First-principles data

Compound, Symmetry, Case, experimental value, Functional, Remark, Result
AlB₅P₆, "Amm2, #38", under an applied pressure of 1.5 GPa, -, PBE+D2, -, computed band-gap energy 0.00 eV
ordered AlP₀.₅As₀.₅, "P3m1, #156", applied [1-100]–[0001] shear of +2.4%, -, GW (G0W0 from LDA), -, computed minimum vertical band gap 2.417 eV
CdPb₃S₂Te₂, "P4/mmm, #123", -, -, MACE-MPA-0 (machine-learned potential), -, volume 30.2 Å^3/atom
Bi₂S₃ (bismuth sulfide), "R-3m, #166", -, "Bi2S3 (bismuthinite, Pnma): formation enthalpy -143.1 kJ/mol", LDA, doubtful: it includes the strain energy of another functional's geometry, ΔHf 0.00 eV per atom
BN (boron nitride), "Fmm2, #42", (010)-plane biaxial strain: +0.75%, "unstrained BN (hexagonal, P63/mmc): band gap 6.4 eV (approximate)", PBE, -, computed band-gap energy 3.38 eV
farringtonite (Mg₃P₂O₈), -, applied [100]–[010] shear of +3%, -, PBE, -, strain energy 1.378 meV atom⁻¹; shear stress τ 1.164 GPa
ScZrPd4, F-43m, -, -, PET-OMat-S (machine-learned potential), -, ΔHf -0.61 eV per atom
cubic cesium antimonide, -, under an applied pressure of 2 GPa, "Cs3Sb (DO3, Fm-3m) at ambient pressure: band gap 1.6 eV", PBE0, -, computed band-gap energy 1.92 eV
Au₂NiO₄, "I4₁/a, #88", -, -, PET-OMAD-S (machine-learned potential), -, K0 150 GPa
Co₂Sr₂O₅, "P4/mmm, #123", non-spin-polarized, -, PBE, -, "near-Fermi-level density of states (DOS, window half-width ≈ 0.2 eV) 1.734 states/eV per atom; energy relative to the ferromagnetically initialized state 592.7 meV per Co atom"
V₂AlO₄, "Fd-3m, #227", relaxed from Fd-3m, -, PBEsol, -, "near-Fermi-level density of states (DOS, window half-width ≈ 0.4 eV) 0.615 states/eV per atom; spin polarisation of the electronic states near the Fermi level 3.30 %; highest spin moment of any atom 0.397 Bohr magnetons"
InS (indium monosulfide), -, 2D sheet, -, PBE, -, conduction-band effective mass 0.40 m0
rock-salt YN, Fm-3m, -, volume 14.50 Å³/atom (diffraction), LDA, -, volume 14.0 Å^3/atom
ZnPbSeTe, "Pmm2, #25", constrained to the CdZnSeTe lattice, -, r2SCAN+D3(BJ), -, "near-Fermi-level density of states (DOS, window half-width ≈ 0.2 eV) 0.205 states/eV per atom; average vF 6.194 10⁵ m/s"
Mo₃W₂Ta₂, "C2/m, #12", -, -, EAM (force field), -, Hill shear modulus 113.7 GPa; modulus of elasticity (Hill average) 297.1 GPa; Poisson's ratio (Voigt–Reuss–Hill average) 0.306; polycrystalline longitudinal sound velocity 5.242 km/s; S-wave velocity of the polycrystalline material 2.771 km/s; θD from the mean sound velocity 363.8 K
Ni₃Pd₃CoMn, "P-4m2, #115", (001)-plane biaxial strain: -0.5%, -, PBEsol, -, "near-Fermi-level density of states (DOS, window half-width ≈ 0.2 eV) 1.083 states/eV per atom; spin polarisation of the electronic states near the Fermi level -66.96 %; highest spin moment of any atom 3.473 Bohr magnetons; strain energy 0.510 meV atom⁻¹; avg. in-plane stress (+ = tension) -1.359 GPa"
Al5PAs2Sb2, Cm, -, -, PET-MAD-S 1.6 (machine-learned potential), without LO-TO splitting, highest optical phonon frequency at Γ 403 cm-1
ordered Ba₀.₅Sr₀.₅ZrO₃, "P4/mmm, #123", -, -, PBE, -, energy per atom referenced to the Amm2 structure -0.07 meV atom⁻¹
Ca2HfSnO6, P4/mmm, -, -, SevenNet-0+D3(BJ) (machine-learned potential), -, volume 13.4 Å^3/atom
Y₂GeO₅ (yttrium oxyorthogermanate), "C2/c, #15", (001)-plane biaxial strain: -1.6%, -, PBE, -, conduction-band effective mass 0.48 m0
BaSrTi2O6, Imm2, -, -, rigid-ion Morse (force field), doubtful, volume 12.5 Å^3/atom
ordered Zr₀.₅Ti₀.₅NiSi₂, "Pm, #6", (010)-plane biaxial strain: +3%, -, PET-OMat-S (machine-learned potential), -, volume 14.3 Å^3/atom
Mg4Ag3Au, Im-3m, "-2.25% biaxial strain in the (001) plane, other dimensions held", -, MACE-MPA-0 (machine-learned potential), -, strain energy 7.980 meV atom⁻¹; avg. in-plane stress (+ = tension) -3.295 GPa
ZrTiO4, Cmmm, "-2.4% biaxial strain in the (100) plane, other dimensions held", "unstrained ZrTiO4 (alloy, Pbcn): band gap 3.65 eV (diffuse reflectance at room temperature)", HSE06, -, computed minimum vertical band gap 3.941 eV
Ca₂SbPO₆, "Fm-3m, #225", -, -, MACE-MPA-0 (machine-learned potential), -, second-order elastic constant C11 223.3 GPa; second-order elastic constant C12 99.70 GPa; second-order elastic constant C44 -113.4 GPa
Re2MoO9, P4/mmm, -, -, RPBE, -, "near-Fermi-level density of states (DOS, window half-width ≈ 0.4 eV) 0.176 states/eV per atom"
GaInO₃, "R3c, #161", "under biaxial strain of +1.6% in the (0001) plane, other dimensions fixed", -, PET-MAD-S 1.6 (machine-learned potential), -, strain energy 8.395 meV atom⁻¹; avg. in-plane stress (+ = tension) 7.422 GPa
AlBN₂, "P-6m2, #187", under an applied pressure of 1.5 GPa, -, PBE+D3(BJ), -, cell parameter a 2.863 Å; unit-cell edge length c 6.512 Å; ρ 2.365 g/cm^3; average distance from each atom to its closest neighbor 1.653 Å; shortest bond length from Al to its first coordination sphere 1.653 Å; largest Al–ligand distance in the first coordination shell 1.653 Å
HfVN2, P4/mmm, -1.2% uniaxial strain along [100], -, PBE, not the ground state, volume 10.5 Å^3/atom
LiCdC12, P6/mmm, -, -, GFN1-xTB (tight binding), -, "near-Fermi-level density of states (DOS, window half-width ≈ 0.4 eV) 0.104 states/eV per atom; Hill shear modulus 67.43 GPa; modulus of elasticity (Hill average) 169.0 GPa; second-order elastic constant C11 681.9 GPa; second-order elastic constant C12 188.8 GPa; second-order elastic constant C13 2.44 GPa"
MgGeC₂N₄, "C2/m, #12", -, -, PBE, -, directionally averaged hole effective mass (harmonic mean) 0.388 m0
SnVS₄, "C2/m, #12", +0.8% uniaxial deformation along [001], -, LDA, -, "near-Fermi-level density of states (DOS, window half-width ≈ 0.2 eV) 0.565 states/eV per atom; highest spin moment of any atom 0.001 Bohr magnetons; spin polarisation of the electronic states near the Fermi level 25.99 %; strain energy 0.526 meV atom⁻¹; uniaxial stress (tension positive) 1.044 GPa"